optB86b-vdW, Reuss's bound, as under hydrostatic pressure predicts that titanium(III) oxychloride (space group Pmmn, #59) has a bulk modulus K of 28 GPa. Experimentally, it has a bulk modulus of 31 GPa (orthorhombic layered oxyhalide, ambient-pressure phase, 300 K, synchrotron x-ray powder diffraction).
optB88-vdW gives lithium metagermanate (space group Cmc2_1, #36) a bulk modulus K of 74 GPa.